First-principles data

PET-OMAD-S (machine-learned potential) run on tetragonal ordered Zr0.5Ti0.5N (P4/mmm), under 6 GPa finished: volume = 10 Å^3/atom
SevenNet-l3i5 (machine-learned potential) run on monoclinic MoV3O8 (molybdenum vanadium oxide) (C2/m), (001) biaxial strain, ε = -0.75% finished: E(ε) − E(0) = 0.774 meV per atom, average in-plane stress (σxx + σyy)/2 (tensile > 0) = -1.519 GPa
DFT-PBE run on trigonal Ta3Mo3C4 (tantalum molybdenum carbide) (P3m1), (0001) biaxial strain, ε = -0.8% finished: lattice strain perpendicular to the (0001) planes = 0.626 %
DFT (LDA) run on Sr2CdGaBi4 (I-4m2) finished: volume = 28 Å^3/atom
DFT-HSE06 run on rhombohedral ZnSc2TiO6 (zinc scandium titanium oxide) (R3) finished: calculated band gap = 4.9 eV
DFT-PBE run on tetragonal NaSn2 intermetallic (I4/mmm) finished: enthalpy of formation = -0.1 eV per atom [measured: NaSn2 (C2/m): formation enthalpy = -0.2168 eV/atom (298 K, acid solution calorimetry)]
DFT-PBE run on rock salt HfN (Fm-3m), (001) biaxial strain, ε = -0.8% (remark: without LO-TO splitting) finished: top zone-centre optical mode = 510 cm⁻¹
DFT-PBE run on AlCaLiF6 (LiCAF), (0001) biaxial strain, ε = -1% (remark: doubtful) finished: harmonic average of the effective mass of holes over crystal directions = 8.751 m₀
DFT-PBEsol run on NiTi2 (Fm-3m) finished: lowest zone-centre optic mode frequency (negative when imaginary) = 227.9 cm⁻¹
DFT-PBE run on orthorhombic RbInSe (rubidium indium selenide) (Cmcm) finished: density = 4.588 g/cm3, mean nearest-neighbour (NN) spacing = 3.343 Å, lattice parameter a = 6.128 Å, lattice parameter b = 9.492 Å, c = 6.952 Å, mean distance between the indium site and the 2 closest atoms = 3.358 Å
DFT-PBEsol run on orthorhombic SnHf2GeO8 (Immm) finished: aggregate shear-wave velocity VS = 3.548 km/s, θD from elastic constants = 521.0 K
DFT-PBE run on trigonal ordered Ge0.125Si0.875C (P3m1), uniaxial strain ε = -2.25% along [0001] finished: mean strain normal to the load axis = 0.218 %
PET-OMat-S (machine-learned potential) run on rhombohedral ZnGeN2 (R3m) (remark: without LO-TO splitting) finished: top zone-centre optical mode = 734 cm⁻¹ [measured: ZnGeN2 (Pna21): highest zone-centre phonon = 785.9 cm⁻¹ (single crystal, polarized micro-Raman)]
DFT-PBE run on GdTlSeTe (R3m) finished: density = 7.153 g/cm3, mean nearest-neighbour (NN) spacing = 3.097 Å, lattice parameter a = 4.368 Å, c = 23.95 Å, mean distance between the gadolinium site and the 6 closest atoms = 3.028 Å
MACE-MPA-0 (machine-learned potential) run on tetragonal AgInS2 (silver indium sulfide) (I4/mcm) finished: volume = 21 Å^3/atom [measured: AgInS2 (R-3m): volume = 19.76 Å³/atom (diffraction)]
PET-OMat-S+D3(BJ) (machine-learned potential) run on rutile SnO2 (P4_2/mnm) finished: volume = 12 Å^3/atom [measured: volume = 11.92 Å³/atom (diffraction)]